DFT results

crystal, space group, case, functional, remark, result, measured
AlSiO3, "P-31m, trigonal", (0001) in-plane biaxial strain of +1%, DFT-HSE06, -, ε⊥ (normal to the (0001) plane) -0.588 %, -
post-perovskite CaPtO3, -, "+1.5% shear, axes [100] and [010]", DFT-r2SCAN, -, E_strained − E_unstrained 0.757 meV/atom; shear stress 1.409 GPa, -
FeSi-type PtAl, -, uniaxial [001] strain of -2.4%, WC, -, calculated electronic band gap 0.00 eV, "unstrained PtAl (P213): band gap = 0 eV (a metal, no gap)"
Co5GaAs, P4/mmm, -, rVV10, -, atomic volume 12.5 Å^3/atom, -
Zr4TaN4, "I4/m, tetragonal", (001) in-plane biaxial strain of +1%, DFT-r2SCAN, -, density of electronic states g(E) within roughly 0.2 eV on either side of the Fermi level 0.303 states/eV per atom; E_strained − E_unstrained 4.525 meV/atom; average in-plane stress (tensile positive) 5.595 GPa, -
In2AlN2As, "P3m1, trigonal", -, DFT-PBEsol, -, extinction coefficient at 589 nm 2.508; extinction coefficient at 193 nm 1.465, -
Ag3TlGa2Se6, "I-4, tetragonal", -, DFT-HSE06, -, calculated electronic band gap 0.83 eV, -
Ni2In, "Fd-3m, cubic", -, mBEEF, -, atomic volume 13.5 Å^3/atom, Ni2In (P63/mmc): volume = 12.97 Å³/atom (diffraction)
ScTlSe2O8, P-3m1, -, DFT-r2SCAN, -, cell parameter a 5.521 Å; cell parameter along the c axis 7.812 Å; D_calc 4.310 g/cm³; nearest-neighbor distance averaged over all atoms 1.797 Å, -
ordered La2Co2Al0.5Ga0.5, "C2, monoclinic", -, DFT-r2SCAN, -, density of electronic states g(E) within roughly 0.2 eV on either side of the Fermi level 0.668 states/eV per atom, -
BeCd5Se6, P3m1, -, MS0, -, calculated electronic band gap 1.16 eV, -
CoPS, "Pca21, orthorhombic", -, DFT-PBEsol, doubtful: two programs disagree under PBEsol, extinction coefficient at 589 nm 2.183, -
rock-salt GaAs, -, -, LDA (VWN), -, density of electronic states g(E) within roughly 0.2 eV on either side of the Fermi level 0.549 states/eV per atom; mean Fermi velocity ⟨vF⟩ 9.476 10⁵ m/s, -
ScHfAu4Si2, Amm2, -1.6% biaxial strain in the (001) plane, DFT-HSE06, -, calculated electronic band gap 0.00 eV, -
Au2CdSiSe4, I-42m, -, DFT-HSE06, -, formation energy -0.31 eV atom⁻¹, -
MgV4Co5, "P4/mmm, tetragonal", -, DFT-r2SCAN, -, formation energy -0.14 eV atom⁻¹, -
Zr3AlS, "Cmcm, orthorhombic", -, DFT-PBEsol, -, lowest optical phonon frequency at Γ (imaginary shown as negative) 90.41 cm-1, -
hexagonal close-packed Al, -, "+5.4% shear, axes [0001] and [11-20]", WC, doubtful, E_strained − E_unstrained 1.844 meV/atom, -
ordered Ta0.25Nb0.75As0.25P0.75, "Cm, monoclinic", -, DFT-r2SCAN, -, atomic volume 16.3 Å^3/atom, -
ordered In0.5Ga0.5Se, "R-3m, rhombohedral", -, DFT-PBEsol, -, density of electronic states g(E) within roughly 0.4 eV on either side of the Fermi level 0.364 states/eV per atom; total energy with respect to the P4/mmm-ordered phase -12.51 meV/atom, -
Ag3Cl5, "C2/m, monoclinic", -, DFT-PBEsol, -, atomic volume 23.5 Å^3/atom, -
BaSrIn2Sb2, P-3m1, -, PET-MAD-S 1.6 (machine-learned potential), -, bulk elastic modulus 37 GPa, -
SrPtAu4, "P-6m2, hexagonal", -, DFT-HSE06, -, density of electronic states g(E) within roughly 0.2 eV on either side of the Fermi level 0.185 states/eV per atom, -
rhombohedral BiFeO3, -, "+2% biaxial strain in (11-20), no Poisson relaxation", DFT-HSE06, doubtful, mh* (harmonic average over directions) 1.847 m_0, -